First-principles data

[HSE06 hybrid DFT] trigonal AlSiSe₃ in P3̄1m: computed minimum direct band gap = 3.00 eV, computed fundamental gap including spin–orbit effects = 2.60 eV
[r2SCAN meta-GGA] orthorhombic La₄GeTe₃ in Cmmm: density ρ = 6.23 g/cm3, ΔE vs. competing phases = 2 meV atom⁻¹, cohesive energy = 5.01 eV atom⁻¹, density of states at the Fermi energy = 0.43 per eV per atom
[r2SCAN meta-GGA] rhombohedral La₂(SO₄)₃ in R3̄c, neutral vacant O site (VO), O-rich conditions: E_f = 3.10 eV
[r2SCAN meta-GGA] orthorhombic Co₃Be₅ (111) surface in Cmmm, spin-unpolarized: surface formation energy = 3.04 J/m^2
[DFT (PBEsol)] tetragonal TaNi₆Ga in P4/mmm: mean atomic volume = 11.4 Å^3/atom
[r2SCAN meta-GGA] HfPtSi in Pnma, (210) surface: surface formation energy = 1.86 J/m^2
[r2SCAN meta-GGA] Ba2PdO3 in Immm: total magnetic moment per atom = 0.00 μB/atom
[HSE06 hybrid DFT] Cd5TeS4 in I-4m2 (remark: or more): HSE06 hole effective mass along the heaviest direction = 50 mₑ
[r2SCAN+rVV10] hexagonal Ra₅V₃O₁₂F in P6₃/m: total magnetic moment per atom = 0.00 μB/atom
[r2SCAN+rVV10] α-P₄S₃ (201) surface: surface formation energy = 0.15 J/m^2
[DFT (PBEsol)] D019 Fe₃Ga: enthalpy of formation = -0.10 eV atom⁻¹
[the study of doping limits (r2SCAN, against HSE06's band edges)] orthorhombic Ag₂SeO₄ in Fddd: n-type pinning energy below the CBM = 0.20 eV
[DD-r2SCANH with spin-orbit coupling] tetragonal BaZrN₂ in P4/nmm: computed band gap = 2.33 eV [measured: band gap = 1.97 eV (polycrystal, optical absorption edge)]
[r2SCAN meta-GGA] orthorhombic YPdGe (031) surface in Imm2 (remark: on the Y3Pd2Ge side of (031), next to Pd and Y): dissociative chemisorption energy of H₂ with fragments on neighbouring sites at the r²SCAN level = -0.65 eV
[DFT (PBEsol)] Ba11Sr4PdO16 in I4/mmm, (001) surface (remark: may be polar): surface formation energy = 0.44 J/m^2
[r2SCAN meta-GGA] tetragonal NiTaO₄ in I4₁md: mean atomic volume = 10.6 Å^3/atom
[r2SCAN+rVV10] hexagonal Sr₄Mg₃Al₅ in P6₃/mmc: density ρ = 2.97 g/cm3, ΔE vs. competing phases = 11 meV atom⁻¹, cohesive energy = 2.88 eV atom⁻¹, density of states at the Fermi energy = 0.42 per eV per atom
[r2SCAN+rVV10] Ba2BiNbO6 in R-3: mean atomic volume = 15.6 Å^3/atom
[r2SCAN meta-GGA] monoclinic La₁₆ReO₁₆Se₃S₈ (201) surface in Cm: surface formation energy = 0.70 J/m^2
[an optimally tuned hybrid (PBE-based, with a spin-orbit correction)] wolframite-type ScTaO₄: computed E_g^dir − E_g (optimally tuned hybrid) = 0.00 eV
[r2SCAN meta-GGA] triclinic La₈CrV₇O₃₂ (1̄11) surface in P1: surface formation energy = 0.55 J/m^2
[r2SCAN meta-GGA] tetragonal Na₂MgGeTe₄ in I4̄2m: bulk modulus K = 22 GPa
[HSE06 hybrid DFT] tetragonal CuHg₂AlS₄ in I4̄: computed minimum direct band gap = 1.38 eV, computed fundamental gap including spin–orbit effects = 1.37 eV
[RPBE] tetragonal Ti₄N₅ (001) surface in I4/m: H₂O adsorption energy using the revised PBE functional of Hammer, Hansen and Nørskov = -0.41 eV
[r2SCAN meta-GGA] Zr3Rh in I-42m, no spin: bulk modulus K = 121 GPa
[r2SCAN meta-GGA] Mg2AgAl in Cmcm, (010) surface, slab: large: energy of fluorine adsorption with the regularized-restored SCAN (r²SCAN) functional = -2.049 eV
[r2SCAN meta-GGA] CdGa4As4Se in R3m: bulk modulus K = 67 GPa
[the study of adsorption in BEEF-vdW (on RPBE's structures)] epsilon-Fe₅Al₈ (110) surface: BEEF-vdW error estimate for E_ads(N) = 0.46 eV
[r2SCAN meta-GGA] orthorhombic MgAg₃Sn in Cmcm: bulk modulus K = 78 GPa
[r2SCAN meta-GGA] orthorhombic AgZn₂BO₄ in Pmn2₁: G-modulus = 53 GPa, elastic modulus = 142 GPa
[r2SCAN meta-GGA] Ta9Nb18CuB36 in Imm2, no spin: enthalpy of formation = -0.70 eV atom⁻¹
[r2SCAN meta-GGA] monoclinic Pa₃Pd₇P₄ in C2/m: maximum local magnetic moment = 0.33 μB, magnetization = 0.04 T, absolute spin polarisation at the Fermi level = 19 %, magnetic energy difference ΔE = E_other − E_FM (lowest-energy other order) = 4 meV per magnetic atom